Calculated properties

Ag3NbSeTe3 (R3m) was studied in AM05 (remark: doubtful: the gap is so narrow that the bands may be crossed or inverted), where its calculated smallest direct gap equals 0.309 eV.
Within DFT (PBEsol), monoclinic AlGaZnS$_{2}$O$_{2}$ (C2, no. 5) (+2% biaxial strain in the (001) plane, other dimensions held) is found to have a calculated smallest direct gap of 1.572 eV.
orthorhombic Hg$_{6}$S$_{5}$Se (Pmm2, no. 25) was studied in HSE06 hybrid DFT, where its calculated smallest direct gap equals 0.224 eV.
zinc-blende ZnS (F-43m, no. 216) (-1% biaxial strain in the (111) plane) was studied in HSEsol, where its calculated smallest direct gap equals 3.256 eV. Experimentally, unstrained ZnS (sphalerite, F-43m) has a band gap of 3.6 eV (at Γ).
Within DD-r²SCANH+SOC, cubic SrGeF$_{6}$ (Fm-3m, no. 225) (+2.4% biaxial strain in the (111) plane, other dimensions held) is found to have a calculated smallest direct gap of 13.29 eV.
trigonal AlKO$_{2}$ (P-3m1, no. 164) was studied in PBEsol+D3, where its calculated smallest direct gap equals 4.753 eV.
Within DFT (PBEsol), orthorhombic AlScY$_{2}$N$_{4}$ (Pmmm, no. 47) is found to have a calculated smallest direct gap of 0.307 eV.
YWN3 (Ama2) was studied in GW (G0W0@HSE06), where its calculated smallest direct gap equals 3.052 eV.
orthorhombic SrO$_{3}$ (Aea2, no. 41) (+4.5% shear strain between [100] and [010]) was studied in HSE06 hybrid DFT, where its calculated smallest direct gap equals 4.412 eV.
Within HSE06 hybrid DFT, Cd3HgSe4 (P-43m) is found to have a calculated smallest direct gap of 1.043 eV.
PbSiO3 (Pm-3m) (-1.5% biaxial strain in the (001) plane) was studied in LC-ωPBE, where its calculated smallest direct gap equals 8.659 eV.
Within DD-r²SCANH, rhombohedral Ga$_{4}$InP$_{2}$As$_{3}$ (R3m, no. 160) (at 3 GPa) is found to have a calculated smallest direct gap of 1.721 eV.
monoclinic KSbS$_{2}$ (C2/c, no. 15) (+0.75% uniaxial strain along [010]) was studied in HSE06 hybrid DFT, where its calculated smallest direct gap equals 2.340 eV. Experiment gives unstrained KSbS2 (C2/c) a band gap of 1.67 eV (polycrystal, 300 K, database entry flagged as not calculated).
NaMg2AlTe4 (I-42m) (at 1.5 GPa) was studied in HSE06 hybrid DFT, where its calculated smallest direct gap equals 2.975 eV.
trigonal Al$_{2}$InAs$_{3}$ (P3m1, no. 156) was studied in HSE06 hybrid DFT, where its calculated smallest direct gap equals 1.668 eV.
Within DD-r²SCANH, rhombohedral RhRbCs$_{2}$F$_{6}$ (R-3, no. 148) (+0.75% shear strain between [11-20] and [0001]) is found to have a calculated smallest direct gap of 8.071 eV.